Simulation summary

According to HSE03, Cd5ZnSSe5 in Pm has a theoretical widest DOS gap near the Fermi level EF of 1.310 eV and a theoretical energy separation between the highest filled and lowest empty states of 1.310 eV.
At the DFT-r2SCAN level, cubic SrF2 shows a theoretical widest DOS gap near the Fermi level EF of 7.565 eV and a theoretical energy separation between the highest filled and lowest empty states of 7.565 eV.
According to PBE+D3, Be3ZnO4 in Amm2 has a theoretical widest DOS gap near the Fermi level EF of 3.570 eV and a theoretical energy separation between the highest filled and lowest empty states of 3.570 eV.
At the SCAN level, V(N)^× (next to 3 Ga and 1 In) in ordered In0.2Ga0.8N in I-4 (calculated in a cell of 30 atoms) shows a theoretical widest DOS gap near the Fermi level EF of 2.090 eV and a theoretical energy separation between the highest filled and lowest empty states of 0.000 eV. Experiment gives In0.2Ga0.8N (alloy, P63mc) a band gap of 2.58 eV (film, 51 nm, band-edge photoluminescence peak).
At the PBE0 level, TiSn2Se6 in P-3m1 shows a theoretical widest DOS gap near the Fermi level EF of 1.458 eV and a theoretical energy separation between the highest filled and lowest empty states of 1.458 eV.
At the DFT-PBEsol level, Sn(i)^× in ordered Sn0.2Si0.8C in P3m1 (calculated in a cell of 30 atoms) shows a theoretical widest DOS gap near the Fermi level EF of 0.527 eV and a theoretical energy separation between the highest filled and lowest empty states of 0.527 eV.
According to PBE0, hexagonal InN has a theoretical widest DOS gap near the Fermi level EF of 1.325 eV and a theoretical energy separation between the highest filled and lowest empty states of 1.325 eV. Experimentally, it has a band gap of 0.69 eV (wurtzite, 0 K).
At the DFT (LDA) level, Ge substituting for Ga (site 3 of 3) in InGa3O6 in R3 (1 in 12) shows a theoretical widest DOS gap near the Fermi level EF of 1.746 eV and a theoretical energy separation between the highest filled and lowest empty states of 0.000 eV. Measurements on (In0.25Ga0.75)2O3 (alloy) find a band gap of 4.55 eV (PLD film).
At the SCAN level, Te(P) (site 1 of 2) in Al3AsP2 in P3m1 (site fraction 1/18) shows a theoretical widest DOS gap near the Fermi level EF of 1.645 eV and a theoretical energy separation between the highest filled and lowest empty states of 0.000 eV.
According to DFT-PBE, a neutral Se-on-S antisite in Ge2SSe in Pmn21 (32-atom cell) has a theoretical widest DOS gap near the Fermi level EF of 0.829 eV and a theoretical energy separation between the highest filled and lowest empty states of 0.829 eV. In the lab, undoped Ge2SSe (alloy, Pnma) shows a band gap of 1.28 eV (optical absorption).
According to DFT-PBE, Ni substituting for Pt in TiPtSi in F-43m (1 in 8) has a theoretical widest DOS gap near the Fermi level EF of 0.908 eV and a theoretical energy separation between the highest filled and lowest empty states of 0.908 eV.
At the PBEsol0 level, V(S)^× (site 1 of 2) in a sheet of W4S3O5 (calculated in a cell of 36 atoms) shows a theoretical widest DOS gap near the Fermi level EF of 2.136 eV and a theoretical energy separation between the highest filled and lowest empty states of 2.136 eV.
According to mBJ, α-cristobalite SiO2 in P41212 has a theoretical widest DOS gap near the Fermi level EF of 8.637 eV and a theoretical energy separation between the highest filled and lowest empty states of 8.637 eV. In the lab, SiO2 (amorphous, fused silica) shows a band gap of 9.0 eV (298 K).
At the PBE+D3 level, ordered Mg0.5Zn0.5Te in R3m shows a theoretical widest DOS gap near the Fermi level EF of 1.365 eV and a theoretical energy separation between the highest filled and lowest empty states of 1.365 eV.
At the WC level, MgZnO2 in P3m1 shows a theoretical widest DOS gap near the Fermi level EF of 1.753 eV and a theoretical energy separation between the highest filled and lowest empty states of 1.753 eV. As measured, Mg0.5Zn0.5O (alloy) has a band gap of 4.5 eV (film).
At the HSE06@PBE level, N(i)^× in ordered Ge1.5Si1.5N4 in R3 (calculated in a cell of 28 atoms) (remark: doubtful) shows a theoretical widest DOS gap near the Fermi level EF of 2.018 eV.
According to DFT-PBEsol, a neutral Ga-on-Al antisite (site 2 of 3) in Al3GaO6 in R3 (40-atom cell) has a theoretical widest DOS gap near the Fermi level EF of 4.677 eV and a theoretical energy separation between the highest filled and lowest empty states of 4.677 eV. Experimentally, Al3GaO6 (alloy, R-3c) has a band gap of 7.88 eV (film, XPS energy-loss onset).
At the HSE06+D3(BJ) level, ordered In0.5Ga0.5Se in P63mc (-1.5% biaxial strain in the (0001) plane) shows a theoretical widest DOS gap near the Fermi level EF of 1.545 eV and a theoretical energy separation between the highest filled and lowest empty states of 1.545 eV.
At the PBE0 level, Sc(Y)^× in YSc2InN4 in Pmm2 ((001) biaxial strain ε = +2% (indexed on the ordered crystal's axes), 32 atoms per cell) shows a theoretical widest DOS gap near the Fermi level EF of 2.505 eV and a theoretical energy separation between the highest filled and lowest empty states of 2.505 eV.
At the HSE06@PBE level, ordered Mg0.75Cd0.25S in R3m (-1.5% biaxial strain in the (111) plane) shows a theoretical widest DOS gap near the Fermi level EF of 3.742 eV and a theoretical energy separation between the highest filled and lowest empty states of 3.742 eV.
At the HSE03 level, Li2MnO2 in P-3m1 shows a theoretical widest DOS gap near the Fermi level EF of 3.645 eV, a theoretical energy separation between the highest filled and lowest empty states of 3.645 eV and a largest on-site spin moment of 4.537 Bohr magnetons.
At the DFT-PBEsol level, Cr substituting for Ni in NiO in R-3m (1 in 14) (remark: doubtful: the moment doesn't fit the electron count, so bands are partly filled on this k-mesh) shows a theoretical widest DOS gap near the Fermi level EF of 0.664 eV and a theoretical energy separation between the highest filled and lowest empty states of 0.000 eV. When undoped NiO (R-3m) is measured, the band gap is 4.0 eV (powder, O K-edge x-ray emission and absorption).
At the HSE06+D3(BJ)-ATM level, Cd substituting for Al in LaYAl2O6 in R32 (1 in 8) shows a theoretical widest DOS gap near the Fermi level EF of 5.764 eV, a theoretical energy separation between the highest filled and lowest empty states of 0.000 eV, a net spin magnetic moment per cell of 1 Bohr magnetons and a largest on-site spin moment of 0.124 Bohr magnetons.
According to DFT-HSE06, a sheet of ZrSn2S6 has a theoretical widest DOS gap near the Fermi level EF of 1.891 eV and a theoretical energy separation between the highest filled and lowest empty states of 1.891 eV.